| compound | symmetry | measured | method | formation enthalpy [eV/atom] |
|---|---|---|---|---|
| TiWSi | I4mm | - | DFT-r2SCAN | -0.33 |
| TmSb | Fm3̄m | - | r²SCAN+rVV10 | -1.32 |
| B1 HoN | - | formation enthalpy -356 kJ/mol (rock salt) | DFT-r2SCAN | -2.02 |
| RaPoO₃ | R3c | - | DFT-HSE06 | -1.72 |
| MgCd₂As₂ | P3̄m1 | - | DFT-r2SCAN | -0.34 |
| NaTmPb₂ | I4/mmm | - | DFT-r2SCAN | -0.38 |
| LiGaS₂ | I4̄2d | - | r²SCAN+rVV10 | -1.19 |
| Pb3SnS4 | Pm | - | r²SCAN+rVV10 | -0.62 |
| NaAuCd₄As₂ | R3̄m | - | DFT-r2SCAN | -0.31 |
| AsTeI | Pnma | - | r²SCAN+rVV10 | -0.12 |
| kyawthuite (BiSbO₄) | C2/c | - | r²SCAN+D4 | -1.58 |
| CaCu₃Co₄O₁₂ | Im3̄ | - | r²SCAN+U | -1.21 |
| LiCuO₂ | P2₁/c | - | r²SCAN+rVV10 | -1.32 |
| alpha-SnO | - | formation enthalpy -285.8 kJ/mol (298 K, Barin thermochemical tables) | DFT-r2SCAN | -1.36 |
| CsCl-type CsF | Pm3̄m | CsF (cubic, Fm-3m): formation enthalpy -553.5 kJ/mol, or -2.868 eV/atom (298 K) | r²SCAN+rVV10 | -2.87 |
| LiRhAl₂ | Fm3̄m | - | DFT-r2SCAN | -0.74 |
| LiIn3Br6 | Fm-3m | - | r²SCAN+rVV10 | -0.99 |
| RbTlCr₂O₈ | C2/m | - | r²SCAN+rVV10 | -1.72 |
| LiTi3Al4 | P4/mmm | - | DFT-PBEsol | -0.33 |
| Li₂ZnAl | F4̄3m | - | r²SCAN+rVV10 | -0.22 |
| HfIr₂Zn | Fm3̄m | - | DFT-r2SCAN | -0.80 |
| ZnWN2 | P63/mmc | - | r²SCAN+rVV10 | -0.48 |
| KMgScTe₃ | Cmcm | - | DFT-r2SCAN | -1.31 |
| Ca₂InS₂I₃ | C2/m | - | DFT-r2SCAN | -1.54 |
| Li₃In₄Ge₄ | P4̄3m | - | DFT-r2SCAN | -0.25 |
| Ca(ClO₂)₂ | C2 | Ca(ClO2)2 (phase not stated): formation enthalpy -162.1 kcal/mol (298 K) | DFT-r2SCAN | -0.77 |
| GaSCl | Pmn2₁ | - | vdW-DF3-opt2 | -0.98 |
| Ca₃CTe | Pm3̄m | - | DFT-HSE06 | -0.58 |
| LiI₃ | C2 | - | r²SCAN+D4 | -0.66 |
| Ga₂Al₄O₉ | P3̄c1 | - | DFT-r2SCAN | -2.89 |
| YSiB | P63/mmc | - | DFT-r2SCAN | -0.70 |
| ScH3 | R-3c | - | DFT-r2SCAN | -0.26 |